Simulation summary

## Pu4YCo3 (space group I4/mcm, tetragonal)
DFT (r2SCAN) results
remark: doubtful
net spin moment: 2.63 Bohr magnetons per atom

## tungsten thiotetrabromide (WSBr4) (space group P-1, triclinic), at 0.5 GPa
HSE06+D3 results
atomic volume: 30.4 Å³/atom
experiment: WSBr4 (P21/c) at ambient pressure: volume = 29.21 Å³/atom (diffraction)

## antiperovskite Sr3SnO (space group Pm-3m), -3% biaxial strain in the (001) plane, other dimensions held
DFT-PBEsol results
reflectivity R(λ = 589 nm): 38.34 %
real refractive index (589 nm): 3.329
extinction coefficient at 589 nm: 1.690
real refractive index (193 nm): 1.001
extinction coefficient at 193 nm: 1.387

## PdPtCu2O4 (space group P2/m)
MACE-MPA-0 (machine-learned potential) results
atomic volume: 11.5 Å³/atom